Computed values

BiCa₂Rb₂Sb in P4mm, -1.5% uniaxial strain along [100]
functional: hybrid DFT (HSE06)
calculated bandgap: 1.79 eV

IrMo₂Rh in P4/mmm
functional: HSEsol
calculated bandgap: 0.00 eV

ordered InSe₀.₅S₀.₅ in Cm, +1% uniaxial strain along [010]
functional: DD-r2SCANH
calculated bandgap: 1.91 eV

As₂Cl₉Cs₃ in P3̄m1
functional: hybrid DFT (HSE06)
calculated bandgap: 3.42 eV

Zn2Sb2O7 in C2/m
functional: hybrid DFT (HSE06)
calculated bandgap: 3.36 eV

BaCu₂Se₂ in P3̄m1
functional: evGW0@PBEsol
calculated bandgap: 1.16 eV
expt.: BaCu2Se2 (Pnma): band gap 1.63 eV (diffuse reflectance)

Mg4Se3Te in Cm
functional: hybrid DFT (HSE06)
calculated bandgap: 2.92 eV

Cs4Ca4SbPAs2 in I4mm
functional: hybrid DFT (HSE06)
calculated bandgap: 2.23 eV

C₃HfNbTa in P3m1, +1.2% biaxial strain in the (11-20) plane
functional: DFT (r2SCAN)
calculated bandgap: 0.00 eV

NaSbTe₂ in C2/m
functional: DFT-PBEsol
remark: doubtful: it relaxed to a cell whose proportions differ from the given one's by over 8%
calculated bandgap: 0.67 eV
expt.: NaSbTe2 (alloy, Fm-3m): band gap 0.47 eV

Ga3B4P7 in I-4m2, at 3 GPa
functional: hybrid DFT (HSE06)
calculated bandgap: 1.05 eV

ordered Cs₁.₅Rb₀.₅S in P4̄m2
functional: PBE0-1/3
calculated bandgap: 4.02 eV

Cd₄O₈SiSn in I4̄, on the lattice of Zn4SnSiO8
functional: PBEsol+D3(BJ)
calculated bandgap: 0.70 eV

Li₂MgSnTe₄ in I4̄, at 1 GPa
functional: hybrid DFT (HSE06)
calculated bandgap: 1.99 eV

GeO₈SiSr₄ in F222, +1.5% shear strain between [100] and [001]
functional: hybrid DFT (HSE06)
calculated bandgap: 5.35 eV

Nb3VAu2 in P1
functional: DFT (r2SCAN)
calculated bandgap: 0.00 eV